monoclinic ordered Cd0.8Hg0.2Te (space group Cm), neutral Te vacancy (V_Te) (site 4 of 5), 30-site supercell
functional: GGA-PBEsol
computed widest gap in the density of states around E_F: 0.876 eV
computed electronic gap between occupied and empty levels: 0.876 eV
expt.: undoped Cd0.8Hg0.2Te (alloy, F-43m): band gap = 1.05 eV (300 K, optical transmission)

cubic SnZrBa2O6 (space group Fm-3m), neutral Zr-on-Sn antisite defect (Zr_Sn), 40-site supercell
functional: HSE
computed widest gap in the density of states around E_F: 5.490 eV
computed electronic gap between occupied and empty levels: 5.490 eV
expt.: undoped BaZr0.5Sn0.5O3 (alloy, Pm-3m): band gap = 4.2 eV (UV-vis diffuse reflectance at room temperature)

monoclinic silicon dioxide (space group C2/c), Br atom occupying an O lattice site (Br_O) (site 1 of 3), 4.17% Br doping
functional: HSE
computed widest gap in the density of states around E_F: 3.022 eV
computed electronic gap between occupied and empty levels: 2.612 eV
total spin moment m_s of the cell: 1 μ_B
largest atomic spin magnetic moment: 0.133 μ_B
expt.: undoped SiO2 (amorphous, fused silica): band gap = 8.9 eV

monoclinic PtHf3S4Se4 (space group Cm), neutral S vacancy (V_S) (site 1 of 4), 24-site supercell
functional: rev-vdW-DF2
computed widest gap in the density of states around E_F: 0.327 eV
computed electronic gap between occupied and empty levels: 0.327 eV

triclinic Al3InP2As2 (space group P1)
functional: TPSSh
computed widest gap in the density of states around E_F: 1.634 eV
computed electronic gap between occupied and empty levels: 1.634 eV

Cs2PtF6 (space group Fm-3m)
functional: GGA-PBEsol
computed widest gap in the density of states around E_F: 2.755 eV
computed electronic gap between occupied and empty levels: 2.755 eV

trigonal ordered ZnS0.25Se0.75 (space group P3m1), neutral Se vacancy (V_Se) (site 3 of 3), 32-site supercell
functional: DD-RSH-CAM
computed widest gap in the density of states around E_F: 2.518 eV
computed electronic gap between occupied and empty levels: 2.518 eV

MgSiO3 post-perovskite (space group Cmcm), Pb substituting for Si, 25% Pb
functional: r²SCAN
computed widest gap in the density of states around E_F: 3.252 eV
computed electronic gap between occupied and empty levels: 1.398 eV
expt.: undoped MgSiO3 (enstatite, Pbca): band gap = 8.8 eV (300 K, normal-incidence specular reflectance)

monoclinic Ga2ScYN4 (space group P2/m)
functional: HSE
computed widest gap in the density of states around E_F: 2.534 eV
computed electronic gap between occupied and empty levels: 2.534 eV

Na2NiO2 (space group Cmc21), Ga substituting for Ni, 1 in 6
functional: r2SCANh
computed widest gap in the density of states around E_F: 1.165 eV
computed electronic gap between occupied and empty levels: 0.433 eV
total spin moment m_s of the cell: 1 μ_B
largest atomic spin magnetic moment: 0.536 μ_B

trigonal magnesium orthosilicate (space group P-3m1), Ga atom occupying a Mg lattice site (Ga_Mg) (site 1 of 2), 1 in every 12 substituted
functional: HSE
computed widest gap in the density of states around E_F: 3.557 eV
computed electronic gap between occupied and empty levels: 1.441 eV
total spin moment m_s of the cell: 1 μ_B
largest atomic spin magnetic moment: 0.407 μ_B
expt.: undoped Mg2SiO4 (forsterite, Pnma): band gap = 8.7 eV (300 K, normal-incidence specular reflectance)

rhombohedral Al4InP4As (space group R3m), neutral In vacancy (V_In), 40-site supercell
functional: r²SCAN
remark: doubtful: the moment doesn't fit the electron count, so bands are partly filled on this k-mesh
computed widest gap in the density of states around E_F: 1.087 eV
computed electronic gap between occupied and empty levels: 0.000 eV